Computed values

PW91 gives LiIO3 in P63 a volume per atom of 13 Å3/atom. In the lab, it shows a volume of 13.44 Å³/atom (diffraction). SevenNet-0 (machine-learned potential) predicts that Li2PtGa in F-43m, no. 216 has a volume per atom of 14 Å3/atom. Experimentally, it has a volume of 13.97 Å³/atom (diffraction). PBEsol+D3 gives Cu3In2AlO6 in C2/m, no. 12 a volume per atom of 12 Å3/atom. DFT-LDA gives In2SbBi in P4mm a volume per atom of 28 Å3/atom. PBE+D3(BJ) gives Sr3Co2O5Cl2 in I4/mmm (+1.5% uniaxial strain along [110]) a volume per atom of 15 Å3/atom. Measurements on unstrained Sr3Co2O5Cl2 (I4/mmm) find a volume of 15.33 Å³/atom (diffraction). PET-MAD-S 1.6+D3(BJ) (machine-learned potential) predicts that InGaPAs in Pmm2 (-1% biaxial strain in the (100) plane) has a volume per atom of 24 Å3/atom. PET-OMat-S (machine-learned potential) predicts that La2BiScO6 in P4/mmm, no. 123 has a volume per atom of 16 Å3/atom. SevenNet-l3i5 (machine-learned potential) gives trigonal Te (-0.8% uniaxial strain along [1-100]) a volume per atom of 35 Å3/atom. In experiments on unstrained Te (P3121), the volume is 33.94 Å³/atom (diffraction).